Computed values

Calculations on β-AlLi with WC yield a volume of 15.8 Å³ per atom.

With GGA-PBEsol, we obtain for AlMgO4Sc [No. 160] a volume of 10.8 Å³ per atom.

Calculations on CHfNTi [No. 123] (+2% biaxial strain in the (001) plane) with GGA-PBE yield a volume of 11.5 Å³ per atom.

Calculations on HfNbNi2 [No. 123] (at 9 GPa) with GGA-PBE yield a volume of 14.6 Å³ per atom.

Calculations on CaCu5-type Co5La [No. 191] with GGA-PBEsol yield a volume of 13.8 Å³ per atom. In the lab, it shows a volume of 14.96 Å³/atom (diffraction).

With PET-OMAD-S (machine-learned potential), we obtain for paraelectric Bi2O9SrTa2 [No. 139] (-2% biaxial strain in the (001) plane) a volume of 13.1 Å³ per atom. As measured, unstrained Bi2O9SrTa2 (I4/mmm) has a volume of 13.85 Å³/atom (diffraction).

With GGA-PBEsol, we obtain for Hg3SeTe2 [No. 44] a volume of 32.7 Å³ per atom.

With PBE+D3(BJ), we obtain for AgBiSbCl [R3m] (at 1 GPa) a volume of 32.0 Å³ per atom.

Calculations on Hf2O6Ti [No. 21] with optB88-vdW yield a volume of 22.9 Å³ per atom.

Calculations on Ti3PtSi4 [Pm] (+1.5% biaxial strain in the (010) plane) with GGA-PBE yield a volume of 15.2 Å³ per atom.

Calculations on Li2Pt [No. 194] with rSCAN yield a volume of 13.6 Å³ per atom. Measurements on Li2Pt (P6/mmm) find a volume of 13.52 Å³/atom (diffraction).

With GGA-PBE, we obtain for Si4TiZr [No. 38] a volume of 15.6 Å³ per atom.